Computed values

SCAN run on chalcopyrite copper aluminum telluride finished: unit-cell parameter a = 6.016 Å, c = 11.961 Å [lab value: a = 5.976, c = 11.8 Å (chalcopyrite, 298 K)]
DFT (r2SCAN) run on Bi12GeO20 [I23] finished: bulk elastic modulus = 62 GPa [lab value: bulk modulus = 63 GPa (powder, synchrotron X-ray diffraction under pressure)]
DFT (r2SCAN) run on scheelite-type calcium molybdate [No. 88] (remark: of the electrons alone, at long wavelengths) finished: refr. index = 1.94, optical birefringence = 0.00272 [lab value: refractive index = 1.97 (powellite, at 589 nm, single listed index), size of the birefringence = 0.011 (powellite, at 589 nm)]
r2SCAN+rVV10 run on brucite (magnesium dihydroxide) finished: ε_s = 7.5 [lab value: static permittivity = 8.9 (brucite)]
HSE06+D3 run on KCl (potassium chloride) (remark: without LO-TO splitting) finished: ω_max(Γ) = 155 cm^-1 [lab value: highest zone-centre phonon = 145.4 cm⁻¹]
vdW-DF-cx run on Ca3Ga3TaSi2O14 [P321] finished: G_iso = 38.3 GPa, polycrystalline Young's modulus E = 103 GPa, isotropic Poisson's ratio = 0.341, C11 = 152 GPa, C12 = 75.9 GPa, C13 = 77.2 GPa [lab value: C11 = 156.3 GPa (impedance and pulse-echo), C12 = 83.15 GPa (4.2 K, ultrasonic pulse-echo), C13 = 77.6 GPa (296 K, at constant electric field)]
LC-ωPBE run on orthorhombic In2Te3 (diindium tritelluride) [No. 44], based on the r²SCAN-rVV10 crystal structure finished: computed bandgap = 5.30 eV [lab value: In2Te3 (defect zincblende, F-43m): band gap = 1.12 eV]
r2SCANh run on trigonal Cs3Bi2I6Cl3 [No. 164] finished: ΔE_f = -1.32 eV/atom
PBE+D3 run on Be2SiO4 [R-3] finished: G_iso = 96.9 GPa, polycrystalline Young's modulus E = 247 GPa, isotropic Poisson's ratio = 0.274, C11 = 315 GPa, C12 = 136 GPa, C13 = 88.4 GPa [lab value: shear modulus = 98.9 GPa (isotropic average of measured elastic constants), C11 = 341.9 GPa (phenacite, single crystal, 298 K), C12 = 148 GPa (phenacite, single crystal, 298 K), C13 = 136 GPa (phenacite, single crystal, 298 K)]
BLYP run on L12 trinickel aluminide finished: bulk elastic modulus = 160 GPa [lab value: bulk modulus = 170 GPa]
B3LYP run on defect stannite HgIn2Te4 finished: ε_s = 14.5 [lab value: static permittivity = 9.64 (defect stannite, single crystal, along c, 300 K, infrared reflectivity)]
r2SCAN0 run on chalcopyrite cadmium silicon phosphide finished: Debye temperature (Θ_D) = 406 K [lab value: Debye temperature = 282 K (chalcopyrite)]
hybrid DFT (HSE06) run on perovskite NGO (remark: the highest of several in any direction) finished: ω_LO(Γ) = 651 cm^-1
r2SCAN0 run on monoclinic K3Nb2AsSe11 [No. 9] finished: unit-cell parameter a = 15.037 Å, unit cell dimension b = 13.174 Å, c = 10.047 Å, unit cell parameter beta = 100.15 degrees
AM05 run on InP (indium(III) phosphide) finished: compressional wave velocity v_p = 4.80 km/s, transverse speed of sound = 2.65 km/s, Debye temperature (Θ_D) = 296 K [lab value: longitudinal speed of sound = 5.16 km/s, transverse speed of sound = 3.08 km/s, Debye temperature = 420 K]
rVV10 run on cubic ErPdSb [No. 216] finished: C33 = 135 GPa, C44 = 45.2 GPa, C66 = 45.2 GPa
TASK run on antifluorite sodium selenide [No. 225], based on the r²SCAN-rVV10 crystal structure finished: computed direct band gap = 4.66 eV
r2SCAN+rVV10 run on orthorhombic CuSe3Br [No. 53] finished: bulk elastic modulus = 25 GPa
r2SCAN0 run on rock-salt calcium selenide [No. 225] finished: ε_s = 10.3 [lab value: static permittivity = 7.8]
revPBE run on Cs2TlAgBr6 [Fm-3m] finished: atomic volume = 38.5 Å^3/atom
r2SCAN-L run on orthorhombic BiSeI (bismuth selenoiodide) [No. 62] finished: ΔE_f = -0.49 eV/atom [lab value: formation enthalpy = -27.2 kcal/mol (vapour pressure measurement)]
r2SCAN+rVV10 run on t-sodium thiophosphate finished: ΔE_f = -1.06 eV/atom
hybrid DFT (HSE06) run on CsCl-type cesium bromide [No. 221] finished: ΔE_f = -1.90 eV/atom [lab value: formation enthalpy = -405.8 kJ/mol (298 K)]
r2SCAN+D3 run on double perovskite Cs2NaFeCl6 [Fm-3m] finished: unit-cell parameter a = 10.284 Å [lab value: a = 10.34 Å (300 K, diffraction)]